Simulation summary

| compound | symmetry | case | functional | remark | result | expt. |
|---|---|---|---|---|---|---|
| Al5GaAs4Sb2 | P1 | +2% biaxial strain in the (100) plane | PBE0@PBE | - | calculated band-gap energy 2.0 eV | - |
| MgZn4O5 | I-4m2 | +3% biaxial strain in the (110) plane | MACE-MPA-0 (machine-learned potential) | - | elastic strain energy 6.771 meV/atom; average in-plane normal stress (+ tensile, − compressive) 2.804 GPa | - |
| Ge2 N4 Zr1 | R3m | - | DFT (PBEsol) | - | electron band mass 0.15 m_0 | - |
| ordered MgS₀.₅Se₀.₅ | P4̄m2 | +1.2% biaxial strain in the (001) plane | GW (G₀W₀@PBEsol) | - | calculated band-gap energy 4.2 eV | - |
| Ge1 N8 Si4 Sn1 | Pm | +2.4% uniaxial strain along [100] | RPBE | - | calculated minimum vertical band gap 2.639 eV | - |
| Pd1 Pt1 Si2 | Pmn2₁ | -1.6% biaxial strain in the (001) plane | PET-OMat-S (machine-learned potential) | - | volume 15 Å^3/atom | - |
| WVS2Se2 | P3m1 | +2% biaxial strain in the (0001) plane | PBE+D3(BJ) | - | volume 19 Å^3/atom | - |
| 2H-WSe2 | P63/mmc | -2% biaxial strain in the (0001) plane | PBE+D3(BJ) | - | strain along the (0001) plane normal 0.801 % | - |
| ordered WS₁.₅Se₀.₅ | P2/m | - | MACE-MPA-0+D3(BJ) (machine-learned potential) | - | energy difference ΔE with respect to the Pmm2 ordered configuration -4.304 meV/atom | - |
| Mg2 Sb2 Yb1 | P3̄m1 | -0.75% biaxial strain in the (0001) plane | DFT (PBEsol) | - | volume 27 Å^3/atom | unstrained Mg2 Sb2 Yb1 (P-3m1): volume 28.24 Å³/atom (diffraction) |
| Al2 N7 Sc3 Y2 | R3m | +1% biaxial strain in the (0001) plane | DFT (PBEsol) | - | lattice parameter along the a axis 3.203 Å; unit-cell parameter c 54.02 Å; volumetric mass density 4.824 g/cm^3; average distance from each atom to its closest neighbor 2.231 Å; minimum first-shell coordination distance d_min of Y 2.346 Å; longest center-to-vertex distance in the Y coordination polyhedron 2.354 Å | - |
| hcp copper | P6₃/mmc | +1% biaxial strain in the (0001) plane | DFT (PBEsol) | - | volume 12 Å^3/atom | unstrained Cu (Fm-3m): volume 11.83 Å³/atom (diffraction) |
| Hf1 Nb1 O4 | C2/m | - | DFT (PBE) | without LO-TO splitting | top zone-centre optical mode 809 cm⁻¹ | - |
| LaIr3Ge2 | P6/mmm | +3% uniaxial strain along [1-100], other dimensions held | MACE-MPA-0 (machine-learned potential) | without LO-TO splitting | top zone-centre optical mode 215 cm⁻¹ | - |
| Ge1 Si3 Ti1 Zr1 | C2 | -2% biaxial strain in the (001) plane | DFT (PBE) | - | lattice parameter along the a axis 4.927 Å; b-axis length 8.426 Å; unit-cell parameter c 5.083 Å; volumetric mass density 5.316 g/cm^3; average distance from each atom to its closest neighbor 2.625 Å; minimum first-shell coordination distance d_min of Ti 2.651 Å | - |
| titanium dioxide-II | - | -1.5% uniaxial strain along [001] | DFT (PBEsol) | - | longest center-to-vertex distance in the Ti coordination polyhedron 2.096 Å; mean lateral strain ε_lat 0.506 % | - |
| PtZrTiS6 | - | sheet, +1.5% biaxial strain in its plane | DFT (PBE) | - | harmonic mean of the directional hole effective masses 0.465 m_0; elastic strain energy 3.366 meV/atom; average in-plane stress (tensile positive) 1.086 N/m | - |
| Ga1 In1 P1 Sb1 | Pmm2 | -1.2% biaxial strain in the (100) plane | DFT (PBEsol) | - | elastic strain energy 3.060 meV/atom; average in-plane normal stress (+ tensile, − compressive) -1.484 GPa | - |
| Li13 Sn5 | P3̄m1 | at 6 GPa | r2SCAN meta-GGA | - | volume 16 Å^3/atom | Li13 Sn5 (P-3m1) at ambient pressure: volume 18.20 Å³/atom (diffraction) |
| Ga2 In1 O6 Y1 | P3̄m1 | - | MACE-MPA-0 (machine-learned potential) | - | volume 12 Å^3/atom | - |
| Cu3 Mg1 O4 | Amm2 | - | rev-vdW-DF2 | - | density of states within about 0.2 eV of the Fermi energy 0.950 states/eV per atom; spin polarization near E_F -14.26 %; largest on-site spin moment 0.242 Bohr magnetons | - |
| SnGe | P63mc | - | PET-OMAD-S (machine-learned potential) | - | bulk elastic modulus 47 GPa | - |
| O6 Pb1 Sn2 Sr1 | I4̄2m | -1.5% uniaxial strain along [110] | DFT (PBE) | - | harmonic mean of the directional hole effective masses 1.369 m_0; elastic strain energy 1.961 meV/atom; applied uniaxial stress (σ > 0 for tension) -2.912 GPa | - |
| Co3 Mo5 Pt2 | P4/mmm | - | rev-vdW-DF2 | - | density of states within about 0.2 eV of the Fermi energy 0.699 states/eV per atom | - |
| C8 Pb1 Si7 | P3m1 | - | GFN1-xTB (tight binding) | - | harmonic mean of the directional hole effective masses 1.603 m_0 | - |
| As1 Br1 Na1 Y1 | R3m | +2% biaxial strain in the (0001) plane | DFT-LDA | - | strain along the (0001) plane normal -1.709 % | - |
| S8 Se2 Sn4 Zr1 | P3m1 | +0.5% biaxial strain in the (0001) plane | PBE+D3(BJ) | - | harmonic mean of the directional hole effective masses 0.621 m_0; elastic strain energy 0.481 meV/atom; average in-plane normal stress (+ tensile, − compressive) 0.706 GPa | - |
| C1 Er1 In1 Nb1 | P6₃mc | - | SevenNet-0 (machine-learned potential) | without LO-TO splitting | top zone-centre optical mode 465 cm⁻¹ | - |
| CsCl-type MgRh | Pm3̄m | - | DFT (PBEsol) | - | volume 15 Å^3/atom | volume 14.88 Å³/atom (diffraction) |
| Sb1 Te1 | P6₃/mmc | started as NiAs type | PW91 | - | density of states within about 0.2 eV of the Fermi energy 0.533 states/eV per atom; mean carrier speed at the Fermi energy 9.158 10⁵ m/s | - |
| S1 Se5 Ti1 Zr2 | Cm | +2% uniaxial strain along [010] | PBE+D3(BJ) | - | density of states within about 0.2 eV of the Fermi energy 0.128 states/eV per atom; elastic strain energy 2.703 meV/atom; applied uniaxial stress (σ > 0 for tension) 2.006 GPa | - |
| ordered Al₀.₂₅Ga₀.₇₅P | P4̄3m | on the lattice of AlIn3P4 | r2SCAN meta-GGA | - | lowest zone-centre optic mode frequency (negative when imaginary) 108.9 cm⁻¹ | - |